Computed values

L10 AuCu (P4/mmm), (1 1 0)-oriented surface, 16.0 Å thick layer | GGA-PBE | calculated band gap: 0.0 eV
orthorhombic InGaAlAs₃ (Imm2), (0 1 0)-oriented surface, 8.2 Å thick layer | r²SCAN | calculated band gap: 1.3 eV
RbSrCO₃F, (112̄0)-oriented film, ~8 Å thick, outermost O replaced by Se | HSE06@PBE | calculated band gap: 3.6 eV
Y2BNBr2 (Cm), sheet, 1 layer | DFT-LDA | calculated band gap: 0.0 eV
B1 BaS, (1 1 0)-oriented surface, 11.4 Å thick layer | PBE0@PBE | calculated band gap: 3.3 eV; vs experimental value: bulk BaS (Fm-3m): band gap = 3.78 eV
zinc-blende AlAs (F-43m), (110) surface, 14.1 Å film | r²SCAN | calculated band gap: 1.1 eV; vs experimental value: bulk AlAs (F-43m): band gap = 2.2 eV (0 K)
hcp Cu, (0001)-oriented surface, 8.3 Å thick layer | DFT-LDA | calculated band gap: 0.0 eV; vs experimental value: bulk Cu (Fm-3m): band gap = 0 eV (a metal, no gap)
beta-NaS | DFT-LDA | calculated band gap: 1.1 eV
cubic InN | r2SCAN+D3(BJ) | calculated band gap: 0.0 eV; vs experimental value: band gap = 0.61 eV (zincblende, direct)
CuPt-ordered GaAlAs2 (R3m), (11-20) surface, 4.0 Å film | HSE06@PBE | calculated band gap: 2.5 eV
V2RhCoGe2 (Pmn21), (100) surface, 5.6 Å film | GGA-PBE | calculated band gap: 0.0 eV
orthorhombic ordered GeS₀.₅Se₀.₅ (Pmc2₁), 2D sheet, layer number N = 1 | HSE06@PBE | calculated band gap: 1.8 eV; vs experimental value: bulk GeS0.5Se0.5 (alloy, Pnma): band gap = 1.38 eV (polarised absorption and photoreflectance)